Calculated properties

| Compound | Space group | System | Method | Result | experiment |
|---|---|---|---|---|---|
| rhombohedral NaSn2N2 | R-3m, rhombohedral | - | r2SCAN+rVV10 | density 6.20 g/cm³; cohesive energy 3.63 eV/atom; states at Fermi level 0.14 per eV per atom | - |
| orthorhombic Be3TeS2 | Cmc21, orthorhombic | (010) face | r2SCAN+rVV10 | surface energy 0.6 J/m² | - |
| Mg2CdIn6Ge3P12 | I-42m | - | r2SCAN | density 4.16 g/cm³; energy above competing phases 7 meV/atom; cohesive energy 3.31 eV/atom | - |
| orthorhombic Sn2TeSe | Pmc21, orthorhombic | temperature: 600, bands: hse06, carriers: electrons, doping: 19 | strained cells' levels (r2SCAN, without spin-orbit coupling) | electrons' deformation potential 4.1 eV | - |
| Ca2ReO4(AsO4) | C2 | - | r2SCAN | calculated least direct gap 2.62 eV | - |
| orthorhombic GeS | Pnma, orthorhombic | - | HSE06 | calculated least direct gap 1.70 eV; calculated band gap with spin-orbit coupling 1.68 eV | smallest direct gap = 1.7 eV (single crystal, 20 K, photoreflectance), band gap = 1.6 eV |
| trigonal LiCr(TeO3)2 | P3, trigonal | - | r2SCAN+U | formation energy -1.7 eV per atom | - |
| tetragonal YSc4N4 | I4/m, tetragonal | spin-orbit: if heavy | r2SCAN | phonon-limited resistivity at 300 K along the best direction in r2SCAN, with any correction for spin-orbit coupling 27.02 μΩ cm; ratio of the highest to the lowest resistivity by direction in r2SCAN, with any correction for spin-orbit coupling 1.04; phonon-limited resistivity at 77 K by Ziman's formula in r2SCAN, with any correction for spin-orbit coupling 1.14 μΩ cm; rise of the phonon-limited resistivity with temperature at 300 K in r2SCAN, with any correction for spin-orbit coupling 0.491 % per K; Drude lifetime of the electrons at 300 K in r2SCAN, with any correction for spin-orbit coupling 21.1 fs; plasma energy in r2SCAN, with any correction for spin-orbit coupling 2.89 eV | - |